First-principles data

* Sn2GeSi (No. 160), (11-20)-oriented surface, 4.3 Å film with H-terminated surfaces: GGA-PBEsol EA 3.22 eV
* Cr3Si-type Nb3Sb, neutral missing Nb atom (v_Nb), periodic cell with 32 atoms: r²SCAN average outward breathing displacement of the defect's nearest neighbours 0.005 Å, maximum host-atom displacement 0.049 Å
* L11 CuNi (R-3m), (11-20) surface, 5.0 Å film: GGA-PBEsol theoretical Eg 0.00 eV
* 1T-tantalum disulfide: r²SCAN+D3(BJ) volume per atom 19.3 Å3/atom; vs expt.: TaS2 (Fmm2): volume 35.06 Å³/atom (diffraction)
* NiCr2Te4 (No. 12): r²SCAN (remark: doubtful: it includes the strain energy of another functional's geometry) E_f -0.33 eV atom⁻¹
* VWSi4 (No. 65), (010)-oriented surface, film thickness 3.9 Å: PBE+rVV10L density of states N(E) averaged over approximately EF ± 0.2 eV 1.189 states/eV per atom
* Ga2NAs (No. 156), (11-20)-oriented surface, film thickness 7.1 Å: PBEsol+D3(BJ) (remark: doubtful: it includes the strain energy of another functional's geometry) E_surf 0.61 J/m2
* MgCd3S4 (No. 221): r²SCAN me* 0.23 mₑ
* MoSeTe (No. 186), two-dimensional (2D) nanosheet, 3-layer: vdW-DF-C09 (remark: doubtful: the gap is so narrow that the bands may be crossed or inverted) theoretical Eg 0.08 eV
* WMoSeTe3 (No. 156), Sb dopant on a Te site (Sb_Te) (site 3 of 3), sublattice concentration 1/12: PET-OMat-S (machine-learned potential) (remark: doubtful: it includes the strain energy of another functional's geometry) substitution energy 0.94 eV
* spinel CdAl2O4 (Fd-3m): LDA volume per atom 10.2 Å3/atom
* MoAl12 (No. 204), (001)-oriented surface, film thickness 7.6 Å: GGA-PBE density of states N(E) averaged over approximately EF ± 0.2 eV 0.396 states/eV per atom
* RhPt (R-3m), (10-10) surface, 5.5 Å film: GGA-PBEsol E_surf 2.40 J/m2
* Zr3NbC4 (No. 166), Hf dopant on a Zr site (Hf_Zr) (site 1 of 2), sublattice concentration 1/12: GGA-PBEsol density of states N(E) averaged over approximately EF ± 0.4 eV 0.244 states/eV per atom
* lead sulfide (PbS), two-dimensional (2D) nanosheet: GGA-PBE average nearest-neighbour interatomic distance 2.816 Å, separation of the outermost nuclei along the surface normal 2.429 Å, average nearest-neighbor distance around S (CN = 4) 2.816 Å
* PdNi2 (No. 15), (001)-oriented surface, film thickness 6.3 Å: vdW-DF net spin moment 0.60 μB per atom
* MoWS4, two-dimensional (2D) nanosheet: GGA-PBE (remark: doubtful: the cell and its end members may not have kept one structure) mixing energy relative to isostructural WS2 and MoS2 sheets -2.402 meV/atom
* AlB2-type zirconium diboride, (11-20)-oriented surface, film thickness 7.9 Å: GGA-PBEsol theoretical Eg 0.00 eV
* LaRhIn5 (No. 123): GGA-PBEsol density of states N(E) averaged over approximately EF ± 0.4 eV 0.390 states/eV per atom
* α-germanium telluride, neutral Ge-on-Te antisite (Ge_Te), -1.5% biaxial strain in the (0001) plane, 32-atom supercell: GGA-PBEsol average outward breathing displacement of the defect's nearest neighbours -0.208 Å, maximum host-atom displacement 0.307 Å
* fcc cobalt, (110)-oriented surface, film thickness 6.2 Å: r²SCAN+rVV10 work function φ 4.66 eV; vs expt.: Co (fcc, Fm-3m): work function 5 eV
* Hf2TiSe6 (C2/m), neutral Se interstitial, 27-atom cell: rev-vdW-DF2 density of states N(E) averaged over approximately EF ± 0.4 eV 0.172 states/eV per atom
* InGa2AlSb4 (No. 156), (11-20)-oriented surface, film thickness 11.0 Å: GGA-PBEsol E_surf 0.45 J/m2
* MgZnSi2N4 (No. 4), C dopant on a N site (C_N) (site 4 of 4), with 6.25% carbon: GGA-PBE unit cell dimension a 5.296 Å, lattice parameter b 5.100 Å, c-axis length 6.408 Å, mean dopant-site bond length (CN = 2) 1.821 Å, volumetric strain based on volume per atom 1.088 %
* PtPdGe2 (No. 26): AM05 (remark: doubtful: it includes the strain energy of another functional's geometry) E_f -0.44 eV atom⁻¹
* Hf2SnS6 (No. 12): optB88-vdW (remark: without LO-TO splitting) ω_max(Γ) 325 cm^-1
* Cd3Zn2S5 (No. 8), (010)-oriented surface, film thickness 6.0 Å: r²SCAN+D3(BJ) (remark: doubtful: it includes the strain energy of another functional's geometry) E_surf 0.62 J/m2
* Hf2ZrTiO8 (No. 82): GGA-PBE ⟨ε∞⟩ 5.521, zero-frequency electronic refractive index (directional average) 2.350, optical anisotropy Δn (ne − no) -0.140
* Mg2ZnSi3N6 (No. 157): PET-OMAD-S (machine-learned potential) arithmetic mean of the Voigt and Reuss shear moduli 88.53 GPa, E_Hill 225.1 GPa, ω_max(Γ) of the simulation cell 1021 cm^-1, energy of mixing ΔE_mix (reference states: ZnSiN2 and MgSiN2, both in space group P3m1) -8.318 meV/atom
* LaLuAl2O6 (I-42m): GGA-PBE E_f -3.25 eV atom⁻¹
* ScAlO3 (C2/m), (100) surface, 6.2 Å film: GGA-PBEsol E_surf 0.58 J/m2
* Ti2TaAl3 (No. 47), (110)-oriented surface, film thickness 6.9 Å: GGA-PBEsol theoretical Eg 0.00 eV